Calculated properties

SrNbNO$_{2}$ in Ima2 / HSE06 / average volume per atom: 13.3 Å^3/atom
BaLaS$_{2}$F in P4/nmm / PBEsol / average volume per atom: 25.1 Å^3/atom
Hf$_{8}$Zn in I4/mmm, at 3 GPa / PBEsol / average volume per atom: 20.0 Å^3/atom
In$_{8}$As$_{7}$Sb in P$\bar{4}$m2 / r2SCAN+D3(BJ)-ATM / average volume per atom: 28.9 Å^3/atom
In$_{2}$AsSb in Aem2 / MACE-MPA-0 (machine-learned potential) / average volume per atom: 32.8 Å^3/atom
HfZrTiN$_{3}$ in P2$_{1}$/m / PBEsol / average volume per atom: 10.8 Å^3/atom
Ga$_{2}$Al$_{4}$P$_{5}$As in P3m1 / r2SCAN+D3(BJ) / average volume per atom: 20.7 Å^3/atom
monoclinic Cu2SiS3 in Cc / PET-OMat-S (machine-learned potential) / average volume per atom: 17.8 Å^3/atom
AlB2-type YSi$_{2}$, +2% uniaxial strain along [0001] / HSE06 / average volume per atom: 19.0 Å^3/atom [expt.: unstrained YSi2 (P6/mmm): volume 17.71 Å³/atom (diffraction)]
BeSe$_{2}$ in Pnnm / HSE06 / average volume per atom: 17.5 Å^3/atom
Hf$_{2}$GeAs$_{3}$ in P$\bar{4}$m2 / PET-MAD-S 1.6 (machine-learned potential) / average volume per atom: 18.8 Å^3/atom
Cr4Ge2CN in P-3m1, spins ferromagnetic / PBEsol / average volume per atom: 10.8 Å^3/atom
WNbS4 in P-6m2 / LDA / average volume per atom: 17.6 Å^3/atom
Rb2VF4 in I4/mmm, spins parallel / PBEsol / average volume per atom: 16.8 Å^3/atom
Si$_{3}$O$_{4}$ in P2$_{1}$/c / r2SCAN+rVV10 / average volume per atom: 9.5 Å^3/atom
Mg$_{2}$Ge$_{3}$ZnS$_{6}$ in P2/m / r2SCAN / average volume per atom: 18.3 Å^3/atom
Ti$_{2}$Pt$_{8}$Zn$_{3}$InGa$_{2}$ in I4/mmm / PET-OMat-S (machine-learned potential) / average volume per atom: 15.5 Å^3/atom
Ti2I3Br3 in Amm2 / r2SCAN+D3(BJ) / average volume per atom: 32.2 Å^3/atom
La$_{3}$CuZn$_{2}$CdSi$_{2}$ in Amm2 / PET-MAD-S 1.6 (machine-learned potential) / average volume per atom: 22.4 Å^3/atom
BaIrF$_{6}$ in R$\bar{3}$m / PBEsol / average volume per atom: 14.5 Å^3/atom [expt.: BaIrF6 (R-3): volume 14.38 Å³/atom (293 K, diffraction)]
ZrWO$_{4}$ in I4$_{1}$/amd / PBEsol / average volume per atom: 10.3 Å^3/atom
Mg2Ga2S5 in P-3m1, -2% biaxial strain in the (0001) plane / BEEF-vdW / average volume per atom: 20.5 Å^3/atom
MgHgSe$_{2}$ in R3m / PET-MAD-S 1.6 (machine-learned potential) / average volume per atom: 28.0 Å^3/atom
LaPd4Zn in Cmmm / GAM / average volume per atom: 19.4 Å^3/atom